{"formula": "Na3ClI2", "sg": "Imm2", "xc": "DFT-HSE06", "V/N [Å³ per atom]": 39.4}
{"formula": "Ca2In", "sg": "Cmcm", "case": "at 4.5 GPa", "xc": "DFT-HSE06", "remark": "doubtful: the cell's symmetry or starting geometry may have kept it from a lower structure", "V/N [Å³ per atom]": 29.0, "measured": "Ca2In (Pnma) at ambient pressure: volume 32.53 Å³/atom (diffraction)"}